First-principles data

When Mg2CeLa (Fm-3m) (-1% biaxial strain in the (001) plane) is calculated with DFT-PBEsol, the net spin moment is 0.22 μ_B/atom.

We ran WC on Fe2Ni3 (I4/mmm) and found that its net spin moment is 1.40 μ_B/atom. Measurements on Fe0.4Ni0.6 (alloy, Fm-3m) find a saturation moment per atom of 1.45 μB.

We ran PBE+U on Co₂CrNa₃O₆ (C2/m) and found that its net spin moment is 0.25 μ_B/atom.

We ran AM05 on CrN (P6₃/mmc) (using the WN cell parameters) and found that its net spin moment is 0.19 μ_B/atom.

When CrPtSTe (R3m) is calculated with rev-vdW-DF2, the net spin moment is 0.59 μ_B/atom.

When AlFeY₂O₆ (Fm3̄m) (pressurized to 20 GPa) is calculated with LAK, the net spin moment is 0.10 μ_B/atom.

We ran PBE+U on β-Gd₂B₄O₉ and found that its net spin moment is 0.93 μ_B/atom.

We ran DFT (LDA) on L10 NiFe (P4/mmm) (+1.5% uniaxial strain along [100], other dimensions held) and found that its net spin moment is 1.51 μ_B/atom. Experiment gives unstrained NiFe (alloy, Fm-3m) a saturation moment per atom of 1.64 μB (magnetic induction).

We ran BLYP on Ni₃Pd₃FeMn (Pmmm) (pressurized to 4.5 GPa) and found that its net spin moment is 1.18 μ_B/atom.

When Mn₈Zr₃Si (P3m1) (-2.4% axial strain in the [0001] direction) is calculated with DFT-PBEsol, the net spin moment is 0.01 μ_B/atom.

We ran DFT (LDA) on CrVAs2Cl2 (P-6m2) (+1% uniaxial strain along [11-20], other dimensions held) (remark: doubtful) and found that its net spin moment is 0.07 μ_B/atom.

We ran r2SCAN+rVV10 on ordered VW₀.₅Mo₀.₅S₄ (P6̄m2) and found that its net spin moment is 0.16 μ_B/atom.